Computed values

We ran CHGNet 0.3.0 (machine-learned potential) on AgCuHgGeSe4 (Ama2) (+1.2% uniaxial strain along [100]) and found that its strain energy E$_s$ is 0.190 meV/atom and its axial stress under uniaxial loading (tensile positive) is 0.174 GPa.
We ran r²SCAN on Cl1 F1 N4 Sr4 (No. 5) (at the lattice parameters of Ba$_4$N$_4$ClF) and found that its electronic density of states near the Fermi level (within about 0.2 eV) is 0.448 states/eV per atom.
We ran HSE06 on LuPo (lutetium polonide) (No. 225) and found that its electronic density of states near the Fermi level (within about 0.2 eV) is 0.548 states/eV per atom and its mean Fermi velocity ⟨v$_F$⟩ is 8.957 10⁵ m/s.
We ran HSE06 on KO (Cmce) and found that its length of lattice vector a is 6.745 Å, its unit-cell parameter b is 7.001 Å, its lattice parameter c is 6.508 Å, its crystallographic density D$_x$ is 2.381 g/cc, its average nearest-neighbor distance is 2.088 Å and its minimum first-shell coordination distance d$_{min}$ of O is 1.492 Å. In the lab, it shows a = 6.736, b = 7.001, c = 6.479 Å (diffraction, on the paper's own axes) and a density of 2.4 g/cm³.
When La3 Ru2 Zn4 (No. 12) is calculated with optB88-vdW, the electronic density of states near the Fermi level (within about 0.2 eV) is 0.593 states/eV per atom.
When Al1 La2 Mn1 O6 (No. 148) is calculated with PBEsol, the wavenumber of the lowest-lying optical phonon at the Brillouin zone centre (negative if imaginary) is -131.6 1/cm.
We ran HSE06 on Au1 Cu1 O1 (No. 11) ((100) biaxial strain, ε = -1%) and found that its calculated lowest direct bandgap is 1.469 eV.
When C3 Nb4 Ta1 V1 (No. 8) is calculated with revTPSS, the electronic density of states near the Fermi level (within about 0.2 eV) is 0.412 states/eV per atom.
When Ba1 Ge6 (No. 63) is calculated with HSE06, the electronic density of states near the Fermi level (within about 0.4 eV) is 0.220 states/eV per atom.
When BSiSbN4 (R3) is calculated with r²SCAN, the calculated lowest direct bandgap is 3.211 eV.
We ran LAK on Ge1 In4 P2 Te1 (No. 121) and found that its hole effective mass (harmonic mean over directions) is 0.139 m₀.
When Ca2 Cs1 K1 Sb2 (No. 99) is calculated with PBEsol, the 193 nm refractive index is 0.904, the extinction coefficient at 193 nm is 1.109 and the directionally averaged long-wavelength refractive index is 2.527.
When H4 P2 Yb1 (No. 141) is calculated with MS0 (remark: doubtful: it includes the strain energy of another functional's geometry), the E$_f$ is -0.43 eV atom⁻¹.
When TiFeSb (P63mc) is calculated with HSE06 (remark: doubtful), the magnetic moment is 0.52 Bohr magnetons per atom.
When Co5 Ir1 Ni4 (No. 156) (under 5 GPa) is calculated with MACE-MPA-0 (machine-learned potential), the mean atomic volume is 11.2 A^3/atom.
When Al6 As1 P3 Sb2 (No. 156) is calculated with PET-MAD-S 1.6 (machine-learned potential), the mean atomic volume is 23.7 A^3/atom.
We ran LAK on L12 Mn$_3$Ge ((111) biaxial strain, ε = +0.8%) and found that its magnetic moment is 2.47 Bohr magnetons per atom. As measured, unstrained Mn3Ge (D0_22, I4/mmm) has a saturation moment per atom of 0.23 μB (298 K, composition Mn3.4Ge).
We ran CAM-B3LYP on Ag1 Cs1 O1 (No. 139) and found that its calculated VBM–CBM gap is 5.62 eV.
We ran r²SCAN on SrAg2SeTe (P3m1) (+3% biaxial strain in the (10-10) plane) and found that its mean atomic volume is 28.0 A^3/atom.
We ran B1WC on RuFeP4 (P2/m) (remark: doubtful: the k-points may have missed a band edge, or a crossing of bands) and found that its calculated lowest direct bandgap is 1.912 eV.
When Hf1 Mn4 W1 (No. 216) is calculated with r2SCAN-L, the E$_f$ is -0.07 eV atom⁻¹.
We ran LDA on S2 Se8 Sn5 (No. 12) and found that its calculated VBM–CBM gap is 0.58 eV. When SnS0.4Se1.6 (alloy, P-3m1) is measured, the band gap is 1.41 eV (300 K, piezoreflectance).
When CAl4I6O (R3m) is calculated with mBEEF, the hole effective mass (harmonic mean over directions) is 0.928 m₀.
We ran HSE06 on HgN2 (C2/m) and found that its calculated VBM–CBM gap is 1.04 eV.